DFT results

- tetragonal CrMn7Co8S16 [P-4]: HSE06 hybrid DFT computed Eg 1.7 eV
- Zn2InAl3Se8 [P-4]: r2SCAN+rVV10 V/N 24 Å³ per atom
- cubic HfCeO4 [Fd-3m]: HSE06 hybrid DFT computed Eg 3.2 eV
- orthorhombic HfLa2SrRb4O8 [Cmce]: r2SCAN+rVV10 volumetric mass density 5.82 g/cc, E_compound − E_competing phases 19 meV per atom, cohesive energy Ec 5.52 eV atom⁻¹
- triclinic Cu13Ge2 [P-1]: r2SCAN meta-GGA volumetric mass density 8.99 g/cc, E_compound − E_competing phases 23 meV per atom, cohesive energy Ec 3.87 eV atom⁻¹, DOS at EF 0.26 per eV per atom
- chalcopyrite MgSiAs2: the study of doping limits (r2SCAN, against HSE06's band edges) p-type pinning level E_pin − E_VBM 0.04 eV, CBM energy minus n-type Fermi-level pinning energy 0.07 eV, lower of the two doping limits, each measured into the gap from its band edge 0.04 eV
- orthorhombic Ho4Se [Pbcm]: r2SCAN meta-GGA V/N 29 Å³ per atom
- rhombohedral NdRbS2 [R-3m]: r2SCAN meta-GGA V/N 30 Å³ per atom [measured: volume = 29.06 Å³/atom (293 K, diffraction)]
- orthorhombic AlIn8As9 [Cmc21]: HSE06 hybrid DFT computed SOC-corrected band gap 0.60 eV
- rhombohedral Sn8NiCa4P8 [R-3m]: r2SCAN meta-GGA volumetric mass density 4.75 g/cc, E_compound − E_competing phases 80 meV per atom, cohesive energy Ec 3.67 eV atom⁻¹, DOS at EF 0.08 per eV per atom
- orthorhombic PtScY2C [Cmcm]: r2SCAN meta-GGA (remark: the magnetic order is undecided) highest magnetic moment on any atom 0.08 Bohr magnetons, saturation magnetic polarisation Js 0.05 T, abs(P(EF)) 7 %
- cubic K3TeF [Pm-3m]: r2SCAN+rVV10 modulus of elasticity in shear 17 GPa, Young's modulus 41 GPa